* Y2CuSb4 [P-4m2]: r²SCAN+rVV10 formation energy from the elements -0.80 eV atom⁻¹
* Ag4IBr3 [I-42m]: HSE06 hybrid DFT theoretical lowest direct bandgap 2.39 eV, theoretical Eg^SOC 2.24 eV, theoretical min. direct gap (incl. SOC) 2.24 eV [observed: AgBr0.75I0.25 (alloy, Fm-3m): band gap 2.45 eV (4.2 K, analysis of the indirect optical absorption edge)]
* Cs8I4Cl3F [R-3m]: r²SCAN+rVV10 number of electrons in occupied 2p states per F atom 5.9, F 2p-band center vs. VBM (occupied states) -1.57 eV
* YAsO3 [R3m]: r2SCAN meta-GGA elastic stiffness constant C11 152 GPa, elastic stiffness constant C12 101 GPa, elastic stiffness constant C13 52.9 GPa, elastic stiffness constant C33 63.0 GPa, elastic stiffness constant C44 19.8 GPa, elastic stiffness constant C14 8.0 GPa